DFT results

Compound; Space group; Method; Result; measured
SrNb2O4; Pbcm, orthorhombic; Boltzmann equation in r²SCAN; "relative coherence contribution to the lattice thermal conductivity at 300 K (BTE, r2SCAN) 2.00 %; κL anisotropy (max/min) at 300 K from the r²SCAN phonon BTE 3.30; minimum over directions of the lattice thermal conductivity κl at 300 K from r2SCAN Boltzmann transport 8.75 W/m-K; mean relative phonon linewidth at 300 K (BTE, r2SCAN) 0.50 %; direction-averaged lattice contribution to the thermal conductivity at 300 K from Boltzmann transport theory at the r2SCAN level 21.00 W/m-K"; -
Mg2NbO2F3; Pnma, orthorhombic; Boltzmann equation in r²SCAN; "relative coherence contribution to the lattice thermal conductivity at 300 K (BTE, r2SCAN) 4.90 %; r2SCAN anisotropy ratio (max/min) of the lattice thermal conductivity κL at 300 K 4.6; smallest principal value of the lattice thermal conductivity tensor at 300 K calculated with the r²SCAN functional 4.06 W/m-K; mean fractional phonon linewidth ⟨Γ/ω⟩ at T = 300 K from r²SCAN 1.3 %; direction-averaged lattice contribution to the thermal conductivity at 300 K from Boltzmann transport theory at the r2SCAN level 10.67 W/m-K"; -
2H-MoTe2; -; Boltzmann equation in r²SCAN+rVV10; "relative coherence contribution to the lattice thermal conductivity at 300 K (BTE, r2SCAN) 0.13 %; κL anisotropy (max/min) at 300 K from the r²SCAN phonon BTE 10.85; minimum over directions of the lattice thermal conductivity κl at 300 K from r2SCAN Boltzmann transport 2.41 W/m-K; mean relative phonon linewidth at 300 K (BTE, r2SCAN) 0.39 %; direction-averaged lattice contribution to the thermal conductivity at 300 K from Boltzmann transport theory at the r2SCAN level 18.23 W/m-K"; thermal conductivity = 2.5 W/(m K) (single crystal, along c, 300 K, TDTR)
AgCuB2Se4; P222_1, orthorhombic; Boltzmann equation in r²SCAN; "relative coherence contribution to the lattice thermal conductivity at 300 K (BTE, r2SCAN) 38.67 %; κL anisotropy (max/min) at 300 K from the r²SCAN phonon BTE 1.13; minimum over directions of the lattice thermal conductivity κl at 300 K from r2SCAN Boltzmann transport 0.90 W/m-K; mean relative phonon linewidth at 300 K (BTE, r2SCAN) 2.87 %; direction-averaged lattice contribution to the thermal conductivity at 300 K from Boltzmann transport theory at the r2SCAN level 0.95 W/m-K"; -
Y2SiO4(CO3); P-1, triclinic; Boltzmann equation in r²SCAN; "relative coherence contribution to the lattice thermal conductivity at 300 K (BTE, r2SCAN) 7.63 %; κL anisotropy (max/min) at 300 K from the r²SCAN phonon BTE 1.41; minimum over directions of the lattice thermal conductivity κl at 300 K from r2SCAN Boltzmann transport 4.00 W/m-K; mean relative phonon linewidth at 300 K (BTE, r2SCAN) 1.50 %; average κL (r2SCAN, 300 K) 4.8 W/m-K"; -
ZnAs2; P21/c; Boltzmann equation in r²SCAN; "relative coherence contribution to the lattice thermal conductivity at 300 K (BTE, r2SCAN) 1.98 %; κL anisotropy (max/min) at 300 K from the r²SCAN phonon BTE 1.31; minimum over directions of the lattice thermal conductivity κl at 300 K from r2SCAN Boltzmann transport 9.36 W/m-K; mean relative phonon linewidth at 300 K (BTE, r2SCAN) 1.04 %; direction-averaged lattice contribution to the thermal conductivity at 300 K from Boltzmann transport theory at the r2SCAN level 10.42 W/m-K"; -
HfNiSi; Pnma; Boltzmann equation in r²SCAN; "relative coherence contribution to the lattice thermal conductivity at 300 K (BTE, r2SCAN) 0.48 %; mean relative phonon linewidth at 300 K (BTE, r2SCAN) 0.59 %"; -
In2TeS4; I4/m, tetragonal; Boltzmann equation in r²SCAN+rVV10; "relative coherence contribution to the lattice thermal conductivity at 300 K (BTE, r2SCAN) 2.72 %; κL anisotropy (max/min) at 300 K from the r²SCAN phonon BTE 1.15; minimum over directions of the lattice thermal conductivity κl at 300 K from r2SCAN Boltzmann transport 3.98 W/m-K; mean relative phonon linewidth at 300 K (BTE, r2SCAN) 2.90 %; r²SCAN+rVV10 κl,avg at T = 300 K 4.2 W/m-K"; -
GeSi; P21; Boltzmann equation in r²SCAN; "relative coherence contribution to the lattice thermal conductivity at 300 K (BTE, r2SCAN) 0.46 %; κL anisotropy (max/min) at 300 K from the r²SCAN phonon BTE 1.09; minimum over directions of the lattice thermal conductivity κl at 300 K from r2SCAN Boltzmann transport 31.70 W/m-K; mean relative phonon linewidth at 300 K (BTE, r2SCAN) 0.34 %; average κL (r2SCAN, 300 K) 33.4 W/m-K"; -
MgAl2SiP4; Pmn21; Boltzmann equation in r²SCAN+rVV10; "relative coherence contribution to the lattice thermal conductivity at 300 K (BTE, r2SCAN) 0.50 %; κL anisotropy (max/min) at 300 K from the r²SCAN phonon BTE 1.02; minimum over directions of the lattice thermal conductivity κl at 300 K from r2SCAN Boltzmann transport 34.04 W/m-K; mean relative phonon linewidth at 300 K (BTE, r2SCAN) 0.46 %; r²SCAN+rVV10 κl,avg at T = 300 K 34.5 W/m-K"; -
Ag2CdSiTe4; Pc, monoclinic; Boltzmann equation in r²SCAN+rVV10; "relative coherence contribution to the lattice thermal conductivity at 300 K (BTE, r2SCAN) 17.38 %; κL anisotropy (max/min) at 300 K from the r²SCAN phonon BTE 1.17; minimum over directions of the lattice thermal conductivity κl at 300 K from r2SCAN Boltzmann transport 0.59 W/m-K; mean relative phonon linewidth at 300 K (BTE, r2SCAN) 5.40 %; r²SCAN+rVV10 κl,avg at T = 300 K 0.65 W/m-K"; -
GaN; R3m; Boltzmann equation in r²SCAN; "relative coherence contribution to the lattice thermal conductivity at 300 K (BTE, r2SCAN) 0.13 %; κL anisotropy (max/min) at 300 K from the r²SCAN phonon BTE 1.04; smallest principal value of the lattice thermal conductivity tensor at 300 K calculated with the r²SCAN functional 184.5 W/m-K; mean relative phonon linewidth at 300 K (BTE, r2SCAN) 0.16 %; direction-averaged lattice contribution to the thermal conductivity at 300 K from Boltzmann transport theory at the r2SCAN level 189.81 W/m-K"; GaN (phase not stated): thermal conductivity = 2.1 W/(cm K) (298 K, high-quality single crystal)
Li2Zn2InGaP4; P-4m2; Boltzmann equation in r²SCAN; "relative coherence contribution to the lattice thermal conductivity at 300 K (BTE, r2SCAN) 1.56 %; mean relative phonon linewidth at 300 K (BTE, r2SCAN) 1.82 %"; -
SrO3; Aea2; Boltzmann equation in r²SCAN; "relative coherence contribution to the lattice thermal conductivity at 300 K (BTE, r2SCAN) 11.37 %; r2SCAN anisotropy ratio (max/min) of the lattice thermal conductivity κL at 300 K 1.2; smallest principal value of the lattice thermal conductivity tensor at 300 K calculated with the r²SCAN functional 2.20 W/m-K; mean fractional phonon linewidth ⟨Γ/ω⟩ at T = 300 K from r²SCAN 7.7 %; direction-averaged lattice contribution to the thermal conductivity at 300 K from Boltzmann transport theory at the r2SCAN level 2.45 W/m-K"; -
double perovskite La2MgGeO6; -; Boltzmann equation in r²SCAN; "relative coherence contribution to the lattice thermal conductivity at 300 K (BTE, r2SCAN) 12.93 %; r2SCAN anisotropy ratio (max/min) of the lattice thermal conductivity κL at 300 K 1.4; smallest principal value of the lattice thermal conductivity tensor at 300 K calculated with the r²SCAN functional 2.63 W/m-K; mean fractional phonon linewidth ⟨Γ/ω⟩ at T = 300 K from r²SCAN 2.9 %; direction-averaged lattice contribution to the thermal conductivity at 300 K from Boltzmann transport theory at the r2SCAN level 2.98 W/m-K"; -
calcium ferrite-type CaAl2O4; Pnma; Boltzmann equation in r²SCAN; "relative coherence contribution to the lattice thermal conductivity at 300 K (BTE, r2SCAN) 5.42 %; κL anisotropy (max/min) at 300 K from the r²SCAN phonon BTE 2.29; minimum over directions of the lattice thermal conductivity κl at 300 K from r2SCAN Boltzmann transport 9.70 W/m-K; mean relative phonon linewidth at 300 K (BTE, r2SCAN) 1.01 %; direction-averaged lattice contribution to the thermal conductivity at 300 K from Boltzmann transport theory at the r2SCAN level 14.17 W/m-K"; -